First-principles data

Compound & Space group & System & Theory & Volume [Å³ per atom] & observed \\
\hline
TiCr$_{4}$Mo$_{2}$ & R-3m & - & PBEsol & 13.0 & - \\
Ge$_{2}$TeSe$_{6}$ & C2/m & - & r2SCAN+rVV10 & 24.6 & - \\
Pb$_{2}$HgSTe$_{2}$ & I4/mmm & - & r2SCAN & 32.4 & - \\
NaIn$_{2}$Cl$_{3}$ & Immm & - & GAM & 31.6 & - \\
Ba$_{3}$ZrTi$_{2}$O$_{9}$ & Pmm2 & under 6 GPa pressure & PBEsol & 12.9 & - \\
HfVAl$_{2}$N$_{2}$ & Amm2 & - & HSE06 & 12.3 & - \\
Cr3Si-type V$_{3}$Pt & - & ε$_{biax}$ = +1% in the (001) plane & PBEsol & 13.6 & unstrained V3Pt (Pm-3n): volume 13.95 Å³/atom (diffraction) \\
AgNiIn$_{2}$ & P3m1 & under 12 GPa pressure & PET-OMAD-S (machine-learned potential) & 16.5 & - \\
ScV$_{2}$Al$_{4}$ & I4/mmm & under 8 GPa pressure & TM & 14.9 & - \\
CdZn$_{6}$Se$_{7}$ & R3m & ε$_{biax}$ = +1.5% in the (0001) plane & HSE06 & 24.4 & - \\
LaFeN2 & P3121 & - & MACE-MPA-0 (machine-learned potential) & 14.0 & - \\
In$_{3}$Al$_{2}$PSb$_{4}$ & C2 & ε$_{biax}$ = -3% in the (001) plane & r2SCAN & 29.5 & - \\
K$_{2}$PdHg$_{2}$Cl$_{8}$ & C2/m & - & SevenNet-l3i5 (machine-learned potential) & 30.1 & - \\
Hf$_{2}$InTe$_{4}$ & P2/m & uniaxial [010] strain of +3% & PBEsol & 32.2 & - \\
Cd$_{3}$ZnS$_{3}$Te & P3m1 & - & PET-OMAD-S (machine-learned potential) & 25.4 & - \\
VPt$_{2}$Te$_{6}$ & P-3m1 & - & rev-vdW-DF2 & 25.5 & - \\